BaTe2O6 (Cmcm): theory against experiment

Static dielectric constant
- experiment: 21 (ceramic, at microwave frequency)
- calculated, DFT (r2SCAN): 26.94
- calculated, r²SCANh: 26.4
- calculated, DFT (PBEsol): 34.28

Bulk modulus
- experiment: 88 GPa (synchrotron X-ray diffraction in a diamond-anvil cell)
- calculated, r²SCAN+rVV10: 93 GPa
- calculated, r²SCAN+U: 87 GPa
- calculated, DFT (r2SCAN): 87 GPa